Formula	Symmetry	System	Theory	Remark	Result	lab value
CdHgSSe(11-20)	P3m1	film 6.5 angstroms in thickness	vdW-DF-cx	-	CBM depth below vacuum 4.20 eV	-
Zr2TiSnN4Cl4	Fmm2	-	LDA	-	heat of formation -1.61 eV atom⁻¹	-
zabuyelite (Li2CO3)	C2/c	-	GGA-PBE	doubtful	orientationally averaged effective hole mass (harmonic average) 5.518 m_0	-
Sn2GeTe6	-	sheet	GGA-PBE	-	heat of formation -0.01 eV atom⁻¹	-
ordered PbSe0.25S0.75	Pm-3m	-	GGA-PBE	-	Voigt–Reuss–Hill shear modulus 28.75 GPa; Hill Young's modulus EH 72.57 GPa; mixing energy relative to PbSe and PbS in the Fm-3m structure 10.02 meV per atom; νH 0.262; longitudinal sound velocity vl (polycrystalline) 3.458 km s⁻¹; transverse elastic wave velocity in the polycrystal 1.963 km s⁻¹	-
Ta2NbC3(100)	C2/m	film 6.7 angstroms in thickness	GGA-PBEsol	-	average distance from each atom to its closest neighbor 2.149 Å; slab thickness between the outermost nuclei 4.597 Å; shortest nearest-neighbor distance 2.068 Å	-
InGaAlN3	P3m1	(11-20) surface, 6.6 Å film	GGA-PBE	-	surface energy 1.40 J/m2	-
Sc2InN3	I4/mmm	neutral In-on-Sc antisite, 30-atom cell	GGA-PBE	-	theoretical widest gap in the density of states around EF 0.870 eV; theoretical highest occupied to lowest unoccupied eigenvalue gap 0.870 eV	-
CoNiAl5(010)	Cm	film 5.6 angstroms in thickness	GGA-PBE	-	DOS within ~0.2 eV of EF 0.617 states/eV per atom	-
rock-salt AlN	-	C_N, 6.25% C-doped	GGA-PBEsol	-	cell parameter a 4.060 Å; ⟨dNN⟩ (dopant site, 6-fold coordination) 2.028 Å; ΔV_atom/V_atom 1.078 %	-
Si3C2Ge	I-4m2	-	GGA-PBEsol	-	DOS within ~0.2 eV of EF 0.200 states/eV per atom	-
ZrPtSe4	P2/m	-	optB88-vdW	doubtful: the gap is so narrow that the bands may be crossed or inverted	theoretical electronic band gap 0.14 eV	-
BC8 Si(110)	-	4.7 Å thick hydrogen-passivated film	r²SCAN	-	theoretical electronic band gap 2.38 eV	bulk Si (Ia-3): band gap 0.03 eV (far-infrared transmission)
Ca2Cu(010)	Pnma	film 8.3 angstroms in thickness	r²SCAN	-	work function φ 2.97 eV	-
Ba2Ge(010)	Pnma	film 8.2 angstroms in thickness	GGA-PBE	-	theoretical electronic band gap 0.00 eV	-
SnSi2Ge3(11-20)	P3m1	6.2 Å thick hydrogen-passivated film	GGA-PBE	-	theoretical electronic band gap 1.31 eV	-
ZnAl2(001)	Immm	film 16.9 angstroms in thickness	LDA	doubtful: it includes the strain energy of another functional's geometry	surface energy 1.07 J/m2	-
cubic CdS(110)	F-43m	film 6.3 angstroms in thickness	PBE0@PBE	-	theoretical minimum direct band gap 3.332 eV	bulk CdS (sphalerite, F-43m): band gap 2.42 eV (298 K)
ordered MoS0.5Se1.5	P-3m1	S_i^{×}, supercell size: 36 atoms	PBE+D3(BJ)	-	largest atomic shift in the host crystal 1.476 Å	-
MgCd4ZnS6	Pm	-	LDA	-	mass density 4.460 g/cc; average distance from each atom to its closest neighbor 2.413 Å; cell parameter a 6.936 Å; unit-cell parameter b 3.997 Å; cell length c 9.826 Å; lattice parameter β (conventional cell) 90.08 deg	-
Li3Ga2AlO6	C2/m	-	LDA	-	heat of formation -2.59 eV atom⁻¹	-
ordered PdSi0.5Ge0.5	Pmc21	-	PET-MAD-S 1.6 (machine-learned potential)	-	Voigt–Reuss–Hill shear modulus 57.12 GPa; Hill Young's modulus EH 149.9 GPa; ω_max(Γ) of the simulation cell 333.0 cm^-1; mixing energy relative to PdSi and PdGe in the Pnma structure 16.25 meV per atom; νH 0.313; longitudinal sound velocity vl (polycrystalline) 4.994 km s⁻¹	-
FeCo2Pt	C2/m	-	LDA	-	lowest q = 0 optical phonon frequency ν_opt (minus sign if imaginary) 115.9 cm^-1	-
beta-H2CdO2	-	-	LDA	-	volume 9.1 Å^3/atom	H2CdO2 (Cm): volume 9.85 Å³/atom (diffraction)